GaCuHfSc (#216) by TM (remark: doubtful: a missing or small moment may come from starting with too little spin, or none) → largest spin moment on one atom 0.000 μB
RuLaBa2O6 (#2) by r2SCAN meta-GGA (remark: not the ground state; doubtful: differences from other cells or methods may come from unequal k-meshes, smearings or other settings) → largest spin moment on one atom 1.819 μB [lab value: ordered moment 1.96 μB (powder, for Ru, neutron diffraction)]
VMo2WTe8 (#187) by r2SCAN+rVV10 → largest spin moment on one atom 1.234 μB
(010)-oriented cotunnite-type EuCl2 surface, 4.4 Å film by DFT (PBEsol) → largest spin moment on one atom 6.872 μB
Ni2SiO4 (Fd-3m) by r2SCAN+rVV10 → largest spin moment on one atom 1.660 μB [lab value: Ni2SiO4 (Pnma): ordered moment 2.03 μB (for Ni, 2 K, neutron powder diffraction)]
post-perovskite MgGeO3 (Cmcm), Mo substituting for Ge, 1 in 6 by DFT-LDA (remark: doubtful: differences from other cells or methods may come from unequal k-meshes, smearings or other settings) → largest spin moment on one atom 1.411 μB
(11-20)-oriented ilmenite TiNiO3 surface, 7.5 Å film by r2SCAN+rVV10 (remark: not the ground state) → largest spin moment on one atom 1.669 μB
FeRb3O3 (#12) by mBEEF → largest spin moment on one atom 3.878 μB
Sr2CoTcO6 (I4/m) by HSE06 hybrid DFT (remark: not the ground state) → largest spin moment on one atom 2.724 μB
TaLi7O6 (#146), point defect Ge_Li (site 1 of 3), 1 in 14 by DFT (PBEsol) (remark: doubtful: two programs disagree under PBEsol) → largest spin moment on one atom 0.497 μB
MnCa2I6 (#162), two-dimensional crystal, 1 layer by SOGGA → largest spin moment on one atom 4.375 μB
(11-20)-oriented MnSc2MgO6 surface (#148), 5.3 Å film by r2SCAN meta-GGA → largest spin moment on one atom 2.520 μB